DFT results

Task: estimate the GGA-PBEsol result for Ag2MgC2O6 [#148].
Answer: static dielectric constant 10

Task: estimate the r²SCAN result for elpasolite Cs2LiYCl6 [Fm-3m].
Answer: static dielectric constant 9

Q: What does GGA-PBEsol give for K2NaCl3 [#164] (+1.5% biaxial strain in the (0001) plane, other dimensions held)?
A: The static dielectric constant is 6.

Q: What does GGA-PBEsol give for wurtzite aluminum phosphide (+1% uniaxial strain along [11-20])?
A: The static dielectric constant is 11.
Experiment gives unstrained AlP (zincblende, F-43m) a static permittivity of 9.8.

Q: What does GGA-PBEsol give for B1 lithium chloride?
A: The static dielectric constant is 12.
Experiment gives it a static permittivity of 11.05 (NaCl type).

Task: estimate the GGA-PBEsol result for fluorite ceria (+1.5% biaxial strain in the (111) plane).
Answer: static dielectric constant 30
Experimentally, unstrained CeO2 (Fm-3m) has a static permittivity of 26 (bulk).

Q: What does GGA-PBEsol give for SrHfO3 [Imma] (+1% uniaxial strain along [100], other dimensions held)?
A: The static dielectric constant is 36.
Measurements on unstrained SrHfO3 (orthorhombic perovskite, Pnma) find a static permittivity of 26.2 (300 K, parallel-plate capacitance).

Q: What does GGA-PBEsol give for KLi2AsO4 [#121]?
A: The static dielectric constant is 7.

Task: estimate the GGA-PBEsol result for ordered Ga0.5Al0.5P [#8] (+1.6% biaxial strain in the (001) plane).
Answer: static dielectric constant 12

Q: What does GGA-PBEsol give for half-Heusler TaFeSb [F-43m]?
A: The static dielectric constant is 36.

Task: estimate the GGA-PBE result for sphalerite (zinc sulfide).
Answer: static dielectric constant 9
Experimentally, it has a static permittivity of 8.32 (experimental value quoted from earlier work).

Q: What does GGA-PBEsol give for chalcopyrite magnesium silicon arsenide (remark: doubtful)?
A: The static dielectric constant is 13.

Task: estimate the GGA-PBEsol result for GeCS4 [#82] (on the lattice of GeSiS4).
Answer: static dielectric constant 9

Task: estimate the GGA-PBE result for NaSnP [#186] (remark: doubtful).
Answer: static dielectric constant 16

Q: What does GGA-PBEsol give for ordered Ge2.5Sn0.5N4 [#82]?
A: The static dielectric constant is 14.

Q: What does GGA-PBEsol give for argutite (germanium dioxide) (+0.5% biaxial strain in the (001) plane)?
A: The static dielectric constant is 14.
Measurements on unstrained GeO2 (P42/mnm) find a static permittivity of 14.5 (single crystal, in the basal plane, infrared reflectance).

Q: What does GGA-PBE give for Pb2SnTiO6 [Pmm2]?
A: The static dielectric constant is 45.
As measured, Pb2SnTiO6 (alloy, P4mm) has a static permittivity of 941 (298 K, capacitance bridge).

Task: estimate the GGA-PBEsol result for ordered AlP0.5As0.5 [#160] (+1.2% biaxial strain in the (0001) plane).
Answer: static dielectric constant 11

Task: estimate the DFT-LDA result for α-cristobalite silica [#96] (+6.75% shear strain between [001] and [100]).
Answer: static dielectric constant 4
Experiment gives unstrained SiO2 (cristobalite, P41212) a static permittivity of 3.81 (ceramic, microwave frequency).

Task: estimate the r²SCAN result for Sc3AlIn2N6 [#157].
Answer: static dielectric constant 12

Task: estimate the GGA-PBEsol result for ordered In0.2Al0.8N [#166].
Answer: static dielectric constant 23

Q: What does GGA-PBEsol give for ordered Sn0.5Si0.5O2 [#65] (+2.25% shear strain between [001] and [010])?
A: The static dielectric constant is 13.

Q: What does GGA-PBE give for wurtzite aluminum arsenide (+1% biaxial strain in the (0001) plane)?
A: The static dielectric constant is 12.
Measurements on unstrained AlAs (zincblende, F-43m) find a static permittivity of 10.1 (298 K).

Task: estimate the GGA-PBEsol result for ordered Sc0.5In0.5N [#12] (+1.5% shear strain between [001] and [010]).
Answer: static dielectric constant 47

Q: What does GGA-PBE give for ScAl2N3 [#36]?
A: The static dielectric constant is 12.

Task: estimate the GGA-PBEsol result for Ga2ScN3 [#156] (on the lattice of Ga2AlN3).
Answer: static dielectric constant 10

Task: estimate the GGA-PBEsol result for Mg2OsH6 [#225] (+3% biaxial strain in the (111) plane, other dimensions held).
Answer: static dielectric constant 20

Task: estimate the GGA-PBE result for GaAl2As3 [#156] (on the lattice of GaAl2P3).
Answer: static dielectric constant 11

Q: What does GGA-PBE give for ordered Mg0.5Zn0.5WO4 [#3] (+2% biaxial strain in the (001) plane)?
A: The static dielectric constant is 18.

Task: estimate the GGA-PBEsol result for spinel CdSc2S4 (remark: doubtful).
Answer: static dielectric constant 17

Q: What does GGA-PBEsol give for ordered Mg0.75Cd0.25O [#221] (-1% biaxial strain in the (110) plane)?
A: The static dielectric constant is 17.

Task: estimate the GGA-PBEsol result for AlGaMgO4 [#160] (at 6 GPa).
Answer: static dielectric constant 12